Compound  Space group  experiment  Functional  Atomic volume [Å^3/atom]
ε-Ti2N  P42/mnm  volume 12.37 Å³/atom (diffraction)  vdW-DF  13